C16H8Cl2Cu2N4O2 (P-1): calculated and measured properties

Volume: calculated: r2SCAN+rVV10 10.25 Å³/atom | measured: 10.80 Å³/atom (291 K, diffraction)